Compound & Space group & System & Method & Result & observed \\
\hline
SiS2 & P41212 & - & GGA-PBEsol & theoretical density 2.381 g/cc; mean nearest-neighbor separation 2.122 Å; a-axis length 5.702 Å; c 7.914 Å; mean distance between the sulfur site and the 2 closest atoms 2.142 Å & SiS2 (orthorhombic, Ibam): density = 2.02 g/cm³ \\
MoNbSi$_{4}$ & Cmmm & - & GGA-PBEsol & theoretical density 6.016 g/cc; mean nearest-neighbor separation 2.640 Å; a-axis length 4.561 Å; b-axis lattice constant 7.993 Å; c 4.561 Å; mean distance between the niobium site and the 10 closest atoms 2.645 Å & - \\
GeTa & P6$_{3}$/mmc & - & r²SCAN & theoretical density 9.673 g/cc; mean nearest-neighbor separation 2.544 Å; a-axis length 4.445 Å; c 5.087 Å; mean distance between the tantalum site and the 4 closest atoms 2.555 Å & - \\
AlNiRuTi & P4mm & - & GGA-PBEsol & theoretical density 7.415 g/cc; mean nearest-neighbor separation 2.554 Å; a-axis length 3.038 Å; c 5.692 Å; mean distance between the titanium site and the 14 closest atoms 2.747 Å & - \\
rock-salt CdS & Fm$\bar{3}$m & - & GGA-PBEsol & theoretical density 6.075 g/cc; mean nearest-neighbor separation 2.703 Å; a-axis length 5.406 Å; minimum nearest-neighbour distance for Cd 2.703 Å & a = 5.464 Å (powder); CdS (greenockite, hexagonal, P63mc): density = 4.82 g/cm³ \\
YTiN2 & P4/mmm & - & GGA-PBEsol & theoretical density 5.785 g/cc; mean nearest-neighbor separation 2.265 Å; mean separation ⟨d⟩ between yttrium and its 6 closest neighbors 2.278 Å; mean separation ⟨d⟩ between titanium and its 6 closest neighbors 2.278 Å & - \\
B32 GaLi & - & biaxial ε$_{∥}$ = -1%, (001) plane & GGA-PBEsol & theoretical density 4.412 g/cc & - \\
HInO2 & Pmn21 & - & GGA-PBEsol & theoretical density 6.232 g/cc; mean nearest-neighbor separation 1.432 Å; a-axis length 3.284 Å; b-axis lattice constant 4.542 Å; c 5.281 Å; mean distance between the indium site and the 6 closest atoms 2.184 Å & density = 6.25 g/cm³ (X-ray density), a = 3.27, b = 4.56, c = 5.26 Å (diffraction, on the paper's own axes) \\
cubic BaF$_{2}$ & - & uniaxially strained by +3% along [110] & GGA-PBEsol & theoretical density 4.913 g/cc; mean nearest-neighbor separation 2.659 Å; minimum first-shell coordination distance d$_{min}$ of Ba 2.659 Å; longest Ba–neighbour distance in the first coordination sphere 2.703 Å; ⟨ε$_{⊥}$⟩ -0.914 % & unstrained BaF2 (Fm-3m): density = 4.88 g/cm³ (single crystal) \\
BaCdO$_{2}$ & P4/mmm & - & GGA-PBEsol & theoretical density 6.843 g/cc; mean nearest-neighbor separation 2.559 Å; mean separation ⟨d⟩ between cadmium and its 6 closest neighbors 2.576 Å; mean separation ⟨d⟩ between barium and its 6 closest neighbors 2.576 Å & - \\
Cl$_{4}$K$_{3}$Rb & Pm$\bar{3}$m & - & GGA-PBEsol & theoretical density 2.252 g/cc; mean nearest-neighbor separation 3.167 Å; a-axis length 6.334 Å; mean separation ⟨d⟩ between potassium and its 6 closest neighbors 3.167 Å; mean separation ⟨d⟩ between rubidium and its 6 closest neighbors 3.167 Å & K0.75Rb0.25Cl (alloy, rock salt, Fm-3m): density = 2.218 g/cm³ (300 K, X-ray density) \\
AlIn$_{2}$N$_{2}$P & I$\bar{4}$m2 & - & r²SCAN & theoretical density 5.378 g/cc; mean nearest-neighbor separation 2.133 Å; a-axis length 3.627 Å; c 14.81 Å; mean distance between the indium site and the 4 closest atoms 2.331 Å & - \\